Simulation summary

Pb7S3Se2Te2 (P1), I at the Se position (I_Se) (site 2 of 2), 1 out of 4 by DFT-PBEsol -> lattice parameter a 4.398 Å, b lattice parameter 9.720 Å, c-axis lattice parameter 10.62 Å, ⟨d⟩ from the doped site to its 6 NNs 3.274 Å, ΔV/V (per-atom volumes) 2.070 %
c-Zr3N4 (I-43d), Mn substituting for Zr, 1 in 12 by DFT (r2SCAN) -> lattice parameter a 6.768 Å, ⟨d⟩ from the doped site to its 8 NNs 2.347 Å, ΔV/V (per-atom volumes) -0.403 %
double perovskite Ba2CdWO6, Ga at the Cd position (Ga_Cd), 1 out of 4 by DFT (r2SCAN) -> lattice parameter a 8.281 Å, ⟨d⟩ from the doped site to its 6 NNs 2.097 Å, ΔV/V (per-atom volumes) -2.895 %
L12 Fe3Ga (Pm-3m) by DFT (r2SCAN) -> lattice parameter a 3.641 Å, calculated density 8.161 g/cm^3, average nearest-neighbour interatomic distance 2.575 Å, minimum distance between any two atoms 2.575 Å; vs observed: a = 3.679 Å (diffraction)
NbRhPtCu (I-4m2), Pd at the Rh position (Pd_Rh), 1 out of 8 by DFT (r2SCAN) -> lattice parameter a 3.932 Å, c-axis lattice parameter 7.505 Å, ⟨d⟩ from the doped site to its 12 NNs 2.750 Å, ΔV/V (per-atom volumes) 0.215 %
LaPdAuIn (R3m) by DFT (r2SCAN) -> lattice parameter a 4.749 Å, c-axis lattice parameter 14.25 Å, calculated density 9.970 g/cm^3, average nearest-neighbour interatomic distance 2.848 Å, minimum distance between any two atoms 2.758 Å
LaNiO6At (P312) by DFT (r2SCAN) -> lattice parameter a 5.296 Å, c-axis lattice parameter 5.193 Å
M-yttrium tantalate, Ba at the Ta position (Ba_Ta), 1 out of 4 by DFT (r2SCAN) -> lattice parameter a 7.394 Å, b lattice parameter 11.30 Å, c-axis lattice parameter 5.307 Å, ⟨d⟩ from the doped site to its 4 NNs 2.547 Å, ΔV/V (per-atom volumes) 7.209 %
Zr3Ge2 (P4/mbm) by DFT (r2SCAN) -> lattice parameter a 7.215 Å, c-axis lattice parameter 3.745 Å
Ti6AlAs2 (P-62m), Cd at the Al position (Cd_Al), 16.7% Cd substitution by DFT (r2SCAN) -> lattice parameter a 6.875 Å, c-axis lattice parameter 3.611 Å, ⟨d⟩ from the doped site to its 9 NNs 2.685 Å, ΔV/V (per-atom volumes) 0.542 %
HfCoPdIn (F-43m) by DFT-PBEsol -> lattice parameter a 6.339 Å
chalcopyrite CuBSe2, Na at the Cu position (Na_Cu), 1 out of 8 by DFT (r2SCAN) -> lattice parameter a 5.380 Å, c-axis lattice parameter 9.572 Å, ⟨d⟩ from the doped site to its 4 NNs 2.549 Å, ΔV/V (per-atom volumes) 2.441 %
Co7Ni (Fm-3m), Ir substituting for Co (next to 12 Co), 1.79% Ir by DFT (r2SCAN) -> lattice parameter a 7.024 Å, ⟨d⟩ from the doped site to its 12 NNs 2.532 Å, ΔV/V (per-atom volumes) 0.716 %
LaFeCoB2 (I-4m2) by DFT (r2SCAN) -> lattice parameter a 3.653 Å, c-axis lattice parameter 10.04 Å, calculated density 6.826 g/cm^3, average nearest-neighbour interatomic distance 2.198 Å, minimum distance between any two atoms 1.971 Å
Zr3PtNiAuZn3 (P3), Sc at the Zr position (Sc_Zr), 1 out of 9 by DFT (r2SCAN) -> lattice parameter a 7.142 Å, c-axis lattice parameter 3.458 Å, ⟨d⟩ from the doped site to its 11 NNs 2.917 Å, ΔV/V (per-atom volumes) -0.087 %
BaCaZnTe3 (Cmcm) by DFT (r2SCAN) -> lattice parameter a 4.523 Å, b lattice parameter 15.07 Å, c-axis lattice parameter 11.86 Å